Simulation summary

platinum aluminum tantalum oxide PtAlTaO6 in P4_2nm, #102; DFT (r2SCAN); zz component of the Al electric-field-gradient tensor in its principal axis system -0.53 ×10²¹ V/m²; asymmetry parameter η of the Al EFG tensor 0.82; Al quadrupolar coupling constant CQ (absolute value) 1.90 MHz; max. NQR freq. (Al) 0.516 MHz; zz component of the Ta electric-field-gradient tensor in its principal axis system -12.6 ×10²¹ V/m²; asymmetry parameter η of the Ta EFG tensor 0.58
silver bismuth copper fluoride AgBiCuF6 in C2/c, #15; r2SCAN+U; zz component of the Cu electric-field-gradient tensor in its principal axis system -22.7 ×10²¹ V/m²; asymmetry parameter η of the Cu EFG tensor 0.03; Cu quadrupolar coupling constant CQ (absolute value) 121 MHz; max. NQR freq. (Cu) 60.3 MHz
Sr2Pt2Ag in Immm; DFT (r2SCAN); zz component of the Sr electric-field-gradient tensor in its principal axis system -5.49 ×10²¹ V/m²; asymmetry parameter η of the Sr EFG tensor 0.99; Sr quadrupolar coupling constant CQ (absolute value) 40.5 MHz; max. NQR freq. (Sr) 6.17 MHz; zz component of the Ag electric-field-gradient tensor in its principal axis system 13.5 ×10²¹ V/m²; asymmetry parameter η of the Ag EFG tensor 0.96
Pd-Cu compound Pd4Cu in I4/mmm, #139; DFT (r2SCAN); zz component of the Cu electric-field-gradient tensor in its principal axis system -0.40 ×10²¹ V/m²; asymmetry parameter η of the Cu EFG tensor 0.00; Cu quadrupolar coupling constant CQ (absolute value) 2.13 MHz; max. NQR freq. (Cu) 1.07 MHz
Mg5Ag4Zn in P4/mmm; DFT (r2SCAN); zz component of the Zn electric-field-gradient tensor in its principal axis system -0.69 ×10²¹ V/m²; asymmetry parameter η of the Zn EFG tensor 0.00; Zn quadrupolar coupling constant CQ (absolute value) 2.04 MHz; max. NQR freq. (Zn) 0.613 MHz
rubidium copper zirconium telluride RbCuZrTe3 in P2_1/m, #11; r2SCAN+rVV10; zz component of the Rb electric-field-gradient tensor in its principal axis system -2.23 ×10²¹ V/m²; asymmetry parameter η of the Rb EFG tensor 0.13; Rb quadrupolar coupling constant CQ (absolute value) 7.20 MHz; max. NQR freq. (Rb) 3.61 MHz; zz component of the Cu electric-field-gradient tensor in its principal axis system 2.06 ×10²¹ V/m²; asymmetry parameter η of the Cu EFG tensor 0.07
La-Ni-Pd-Al compound La2NiPd3Al2 in P3m1, #156; DFT (r2SCAN); zz component of the Ni electric-field-gradient tensor in its principal axis system 4.36 ×10²¹ V/m²; asymmetry parameter η of the Ni EFG tensor 0.00; Ni quadrupolar coupling constant CQ (absolute value) 17.1 MHz; max. NQR freq. (Ni) 8.53 MHz
cesium samarium zinc telluride CsSmZnTe3 in Cmcm, #63; r2SCAN+rVV10; zz component of the Cs electric-field-gradient tensor in its principal axis system 2.93 ×10²¹ V/m²; asymmetry parameter η of the Cs EFG tensor 0.53; Cs quadrupolar coupling constant CQ (absolute value) 0.243 MHz; max. NQR freq. (Cs) 0.051 MHz; zz component of the Zn electric-field-gradient tensor in its principal axis system -2.87 ×10²¹ V/m²; asymmetry parameter η of the Zn EFG tensor 0.49
CrGeOS in Cm, #8; DFT (r2SCAN); zz component of the S electric-field-gradient tensor in its principal axis system -6.32 ×10²¹ V/m²; asymmetry parameter η of the S EFG tensor 0.68; S quadrupolar coupling constant CQ (absolute value) 10.6 MHz; max. NQR freq. (S) 5.69 MHz
K2AgNbS4 in Fddd; r2SCAN+rVV10; zz component of the Nb electric-field-gradient tensor in its principal axis system -2.30 ×10²¹ V/m²; asymmetry parameter η of the Nb EFG tensor 0.37; Nb quadrupolar coupling constant CQ (absolute value) 17.8 MHz; max. NQR freq. (Nb) 2.94 MHz; zz component of the S electric-field-gradient tensor in its principal axis system 5.02 ×10²¹ V/m²; asymmetry parameter η of the S EFG tensor 0.28
La4PtAl12 in Im-3m; DFT (r2SCAN); zz component of the La electric-field-gradient tensor in its principal axis system 6.32 ×10²¹ V/m²; asymmetry parameter η of the La EFG tensor 0.00; La quadrupolar coupling constant CQ (absolute value) 31.5 MHz; max. NQR freq. (La) 6.75 MHz; zz component of the Pt electric-field-gradient tensor in its principal axis system 0.00 ×10²¹ V/m²
Rh-Cu-Sn compound Rh2CuSn in P4/mmm, #123; DFT (r2SCAN); zz component of the Sn electric-field-gradient tensor in its principal axis system 5.34 ×10²¹ V/m²; asymmetry parameter η of the Sn EFG tensor 0.00
molybdenum nickel germanide MoNi12Ge3 in P4/mmm, #123; DFT (r2SCAN); zz component of the Mo electric-field-gradient tensor in its principal axis system 5.80 ×10²¹ V/m²; asymmetry parameter η of the Mo EFG tensor 0.00; Mo quadrupolar coupling constant CQ (absolute value) 3.08 MHz; max. NQR freq. (Mo) 0.925 MHz
KHCO3 in P21/c; r2SCAN+rVV10; zz component of the K electric-field-gradient tensor in its principal axis system 1.05 ×10²¹ V/m²; asymmetry parameter η of the K EFG tensor 0.27; K quadrupolar coupling constant CQ (absolute value) 1.54 MHz; max. NQR freq. (K) 0.778 MHz; zz component of the H electric-field-gradient tensor in its principal axis system 2.14 ×10²¹ V/m²; asymmetry parameter η of the H EFG tensor 0.21 [measured: field gradient asymmetry = 0.24 (for K, by nuclear magnetic resonance), quadrupole coupling = 1.5 MHz (for K, give or take 0.2, for ³⁹K, by nuclear magnetic resonance)]
ThSnCl6 in P-31c; r2SCAN+rVV10; zz component of the Cl electric-field-gradient tensor in its principal axis system 6.68 ×10²¹ V/m²; asymmetry parameter η of the Cl EFG tensor 0.34; Cl quadrupolar coupling constant CQ (absolute value) 13.2 MHz; max. NQR freq. (Cl) 6.72 MHz
Sr6PdAg in P-31c; DFT (r2SCAN); zz component of the Sr electric-field-gradient tensor in its principal axis system -5.10 ×10²¹ V/m²; asymmetry parameter η of the Sr EFG tensor 0.26; Sr quadrupolar coupling constant CQ (absolute value) 37.6 MHz; max. NQR freq. (Sr) 6.24 MHz; zz component of the Pd electric-field-gradient tensor in its principal axis system 0.73 ×10²¹ V/m²; asymmetry parameter η of the Pd EFG tensor 0.00
Mg-Zn-In compound MgZn10In in Pmmm, #47; DFT (r2SCAN); zz component of the Mg electric-field-gradient tensor in its principal axis system 0.63 ×10²¹ V/m²; asymmetry parameter η of the Mg EFG tensor 0.15; Mg quadrupolar coupling constant CQ (absolute value) 3.02 MHz; max. NQR freq. (Mg) 0.903 MHz; zz component of the In electric-field-gradient tensor in its principal axis system 4.74 ×10²¹ V/m²; asymmetry parameter η of the In EFG tensor 0.12
BiSr2SbO6 in Pn-3, #201; DFT (r2SCAN); zz component of the Bi electric-field-gradient tensor in its principal axis system -0.77 ×10²¹ V/m²; asymmetry parameter η of the Bi EFG tensor 0.00; Bi quadrupolar coupling constant CQ (absolute value) 7.84 MHz; max. NQR freq. (Bi) 1.31 MHz; zz component of the Sb electric-field-gradient tensor in its principal axis system -0.139 ×10²¹ V/m²; asymmetry parameter η of the Sb EFG tensor 0.00
TeSe in I4/m, #87; r2SCAN+rVV10; zz component of the Te electric-field-gradient tensor in its principal axis system -55.8 ×10²¹ V/m²; asymmetry parameter η of the Te EFG tensor 0.68; zz component of the Se electric-field-gradient tensor in its principal axis system -25.0 ×10²¹ V/m²; asymmetry parameter η of the Se EFG tensor 0.21
MgCrV(PO4)2F2 in P-1; r2SCAN+U; zz component of the P electric-field-gradient tensor in its principal axis system -2.74 ×10²¹ V/m²; asymmetry parameter η of the P EFG tensor 0.66; zz component of the F electric-field-gradient tensor in its principal axis system 8.65 ×10²¹ V/m²; asymmetry parameter η of the F EFG tensor 0.94
AgBrCl2 in R-3m, #166; r2SCAN+rVV10; zz component of the Cl electric-field-gradient tensor in its principal axis system 20.7 ×10²¹ V/m²; asymmetry parameter η of the Cl EFG tensor 0.00; Cl quadrupolar coupling constant CQ (absolute value) 40.9 MHz; max. NQR freq. (Cl) 20.5 MHz
BaYCoMnO5 in Cm; r2SCAN+U; zz component of the Co electric-field-gradient tensor in its principal axis system 8.40 ×10²¹ V/m²; asymmetry parameter η of the Co EFG tensor 0.23; Co quadrupolar coupling constant CQ (absolute value) 85.3 MHz; max. NQR freq. (Co) 18.2 MHz; zz component of the Mn electric-field-gradient tensor in its principal axis system -1.89 ×10²¹ V/m²; asymmetry parameter η of the Mn EFG tensor 0.03
lanthanum palladium silicide La2Pd6Si in R-3m, #166; DFT (r2SCAN); zz component of the La electric-field-gradient tensor in its principal axis system -1.40 ×10²¹ V/m²; asymmetry parameter η of the La EFG tensor 0.00; La quadrupolar coupling constant CQ (absolute value) 6.98 MHz; max. NQR freq. (La) 1.50 MHz; zz component of the Pd electric-field-gradient tensor in its principal axis system 9.97 ×10²¹ V/m²; asymmetry parameter η of the Pd EFG tensor 0.91
Hg3AsS4Br in P6_3mc, #186; DFT (r2SCAN); zz component of the As electric-field-gradient tensor in its principal axis system -17.4 ×10²¹ V/m²; asymmetry parameter η of the As EFG tensor 0.00; As quadrupolar coupling constant CQ (absolute value) 131 MHz; max. NQR freq. (As) 65.4 MHz; zz component of the Br electric-field-gradient tensor in its principal axis system 3.80 ×10²¹ V/m²; asymmetry parameter η of the Br EFG tensor 0.00
CoU2F10·8H2O in P2_1/c, #14; r2SCAN+U+rVV10; zz component of the Co electric-field-gradient tensor in its principal axis system 10.5 ×10²¹ V/m²; asymmetry parameter η of the Co EFG tensor 0.31; Co quadrupolar coupling constant CQ (absolute value) 107 MHz; max. NQR freq. (Co) 22.6 MHz
KAtF2 in R-3m, #166; DFT (r2SCAN); zz component of the K electric-field-gradient tensor in its principal axis system 3.06 ×10²¹ V/m²; asymmetry parameter η of the K EFG tensor 0.00; K quadrupolar coupling constant CQ (absolute value) 4.45 MHz; max. NQR freq. (K) 2.23 MHz; zz component of the At electric-field-gradient tensor in its principal axis system 469 ×10²¹ V/m²; asymmetry parameter η of the At EFG tensor 0.00
ScZr2Mn9 in C2; DFT (r2SCAN); zz component of the Sc electric-field-gradient tensor in its principal axis system 1.00 ×10²¹ V/m²; asymmetry parameter η of the Sc EFG tensor 0.55; Sc quadrupolar coupling constant CQ (absolute value) 5.33 MHz; max. NQR freq. (Sc) 1.11 MHz; zz component of the Zr electric-field-gradient tensor in its principal axis system 3.64 ×10²¹ V/m²; asymmetry parameter η of the Zr EFG tensor 0.86
Sc-Ni-In compound Sc8Ni2In in C2/m, #12; DFT (r2SCAN); zz component of the Ni electric-field-gradient tensor in its principal axis system 6.57 ×10²¹ V/m²; asymmetry parameter η of the Ni EFG tensor 0.55; Ni quadrupolar coupling constant CQ (absolute value) 25.7 MHz; max. NQR freq. (Ni) 13.5 MHz; zz component of the In electric-field-gradient tensor in its principal axis system -2.08 ×10²¹ V/m²; asymmetry parameter η of the In EFG tensor 0.88
yttrium iridium telluride Y5Ir2Te2 in Cmce, #64; r2SCAN+rVV10; zz component of the Te electric-field-gradient tensor in its principal axis system 5.70 ×10²¹ V/m²; asymmetry parameter η of the Te EFG tensor 0.59
Ba-Ir-Pd-Au compound Ba6IrPdAu2 in R3, #146; DFT (r2SCAN); zz component of the Pd electric-field-gradient tensor in its principal axis system -0.45 ×10²¹ V/m²; asymmetry parameter η of the Pd EFG tensor 0.00; Pd quadrupolar coupling constant CQ (absolute value) 7.25 MHz; max. NQR freq. (Pd) 2.18 MHz
TaCuAu4 in P4/mmm; DFT (r2SCAN); zz component of the Ta electric-field-gradient tensor in its principal axis system 11.9 ×10²¹ V/m²; asymmetry parameter η of the Ta EFG tensor 0.00; Ta quadrupolar coupling constant CQ (absolute value) 911 MHz; max. NQR freq. (Ta) 195 MHz; zz component of the Cu electric-field-gradient tensor in its principal axis system -0.81 ×10²¹ V/m²; asymmetry parameter η of the Cu EFG tensor 0.00
ordered Cs0.5Na0.5AlI4 in P-3, #147; r2SCAN+rVV10; zz component of the Cs electric-field-gradient tensor in its principal axis system 0.41 ×10²¹ V/m²; asymmetry parameter η of the Cs EFG tensor 0.00; Cs quadrupolar coupling constant CQ (absolute value) 0.034 MHz; max. NQR freq. (Cs) 0.007 MHz; zz component of the Na electric-field-gradient tensor in its principal axis system -0.071 ×10²¹ V/m²; asymmetry parameter η of the Na EFG tensor 0.00